| Crystal | Symmetry | System | Theory | Remark | top zone-centre optical mode [cm⁻¹] | lab value |
|---|---|---|---|---|---|---|
| Al1 Cd1 | R3̄m | - | optB88-vdW | doubtful: the k-mesh, or the interpolation on it, may be too coarse; without LO-TO splitting | 159 | - |
| Nb2 Re1 Ti1 | P2/m | - | PBEsol | without LO-TO splitting | 257 | - |
| silicon(IV) oxide | Imma | - | Tersoff (force field) | without LO-TO splitting | 1240 | SiO2 (rutile (stishovite), P42/mnm): highest zone-centre phonon = 967 cm⁻¹ (Raman scattering) |
| zinc blende ZnS | - | -2% uniaxial strain along [111] | PET-MAD-S 1.6 (machine-learned potential) | without LO-TO splitting | 284 | unstrained ZnS (F-43m): highest zone-centre phonon = 276.9 cm⁻¹ (inelastic neutron scattering at room temperature) |
| BaCuNiP2 | I-4m2 | - | MACE-MPA-0 (machine-learned potential) | without LO-TO splitting | 274 | - |
| ordered Ge₀.₅Sn₂.₅N₄ | I4̄ | - | PET-MAD-S 1.6 (machine-learned potential) | without LO-TO splitting | 755 | - |
| B2 In1 N3 | Cmc2₁ | -1.5% biaxial strain in the (100) plane | PBEsol | without LO-TO splitting | 1066 | - |
| strontium disilicide | P3̄m1 | - | MACE-MPA-0 (machine-learned potential) | without LO-TO splitting | 361 | - |
| TiNbC2 | P4/mmm | - | r2SCAN+rVV10 | without LO-TO splitting | 624 | - |
| diruthenium phosphide | P6̄2m | - | SevenNet-l3i5 (machine-learned potential) | without LO-TO splitting | 452 | - |
| Ba1 Ca1 O6 Zr2 | P4/mmm | on the lattice of BaSrZr2O6 | PBEsol | without LO-TO splitting | 774 | - |
| Y2Sc5GaN8 | P4/mmm | +2% biaxial strain in the (001) plane, other dimensions held | SevenNet-l3i5 (machine-learned potential) | without LO-TO splitting | 636 | - |